HISS predicts that rock-salt ZnO (space group Fm-3m) has a theoretical band gap of 3.81 eV. In experiments on ZnO (P63mc), the band gap is 3.4 eV (0 K). DD-PBE0 gives ZnCdSi2As4 (space group I-4) a theoretical band gap of 1.34 eV. WC predicts that KSc2BiO6 (space group R3) (at 8 GPa) has a theoretical band gap of 1.46 eV. mBJ gives half-Heusler TiIrAs (-0.5% equibiaxial strain in (001)) a theoretical band gap of 1.21 eV. GW (G0W0@PBE) predicts that SrCa2Te3 (space group Immm) has a theoretical band gap of 2.81 eV. HSE12 predicts that Cd2VO4 (space group C2/m) has a theoretical band gap of 3.38 eV. HSE12s gives SrAu2Si2 (space group I4/mmm) a theoretical band gap of 0.00 eV. HSE06 hybrid DFT predicts that MgZn (space group Cmcm) has a theoretical band gap of 0.00 eV. In experiments on MgZn (phase not stated), the band gap is 0 eV (metallic, no gap). B3LYP predicts that Mg2ZnBN3 (space group P6_3/mmc) has a theoretical band gap of 2.56 eV. DFT-LDA gives Pb2SiC3 (space group P3m1) (remark: doubtful: the gap is so narrow that the bands may be crossed or inverted) a theoretical band gap of 0.11 eV. HISS gives SrLaAuSTe2 (space group Cmcm) (-1.6% equibiaxial strain in (001)) a theoretical band gap of 1.60 eV. HISS gives α-SnS (space group Pnma) (-3% biaxial strain in the (001) plane) a theoretical band gap of 1.38 eV. Measurements on unstrained SnS (orthorhombic, Pnma) find a band gap of 1.11 eV (single crystal, 77 K, indirect, optical absorption). GW (G0W0@r2SCAN) gives Al6Si5 (space group R-3c) a theoretical band gap of 0.90 eV. optPBE-vdW predicts that α-rubidium azide (space group I4/mcm) has a theoretical band gap of 4.19 eV. AK13 gives Cd2SSe (space group P6_3mc) a theoretical band gap of 2.26 eV. r2SCAN+D3(BJ) predicts that Cd2AsI (space group I-42d) (in the Cd2AsBr lattice) has a theoretical band gap of 1.20 eV. r2SCAN+SOC gives KLa2NbO6 (space group C2/m) a theoretical band gap of 4.26 eV. HISS+SOC predicts that Hf3PtS3Se5 (space group P3m1) (+1% equibiaxial strain in (0001)) has a theoretical band gap of 0.98 eV. B1WC gives In5GaSe3S3 (space group P3m1) a theoretical band gap of 1.39 eV. GGA-PBEsol predicts that Au5Ag (space group P-62m) ([0001], [11-20] shear strain component = +0.75%) has a theoretical band gap of 0.00 eV. LDA+SOC gives MoCu2 (space group I4/mmm) (in the NbCu2 lattice) a theoretical band gap of 0.00 eV. r2SCAN meta-GGA predicts that Ta2WCN2 (space group Pm) (in the Ta2NbCN2 lattice) has a theoretical band gap of 0.00 eV. SCAN+rVV10 gives Fr2CuAgTiS4 (space group C222) (-1% uniaxial strain along [010]) a theoretical band gap of 1.83 eV. HSE06 hybrid DFT predicts that MgHgSn2As3P (space group P1) (+1.5% biaxial strain in the (001) plane) has a theoretical band gap of 0.55 eV. OFR2 gives MgScPdIn (space group F-43m) a theoretical band gap of 0.00 eV. PBEsol+SOC predicts that CrMo2Ir6Zn3 (space group Cmmm) has a theoretical band gap of 0.00 eV. TASK gives Mg2CdZnTe4 (space group P-4m2) (+2% equibiaxial strain in (110)) a theoretical band gap of 2.80 eV. HSE06 hybrid DFT predicts that MnGaSi (space group P4/nmm) has a theoretical band gap of 1.71 eV. GW (G0W0@PBE) predicts that HgIn2Se4 (space group I-4) has a theoretical band gap of 1.22 eV. In the lab, it shows a band gap of 1.58 eV (experimental column of Table 2). DD-RSH-CAM predicts that GaSF (space group R3m) (under 8 GPa) has a theoretical band gap of 6.00 eV. DFT-LDA predicts that KRbMg3GeP4 (space group P2) has a theoretical band gap of 0.75 eV. GGA-PBEsol gives HfTiAu2 (space group P4mm) (-2.25% equibiaxial strain in (001)) a theoretical band gap of 0.00 eV.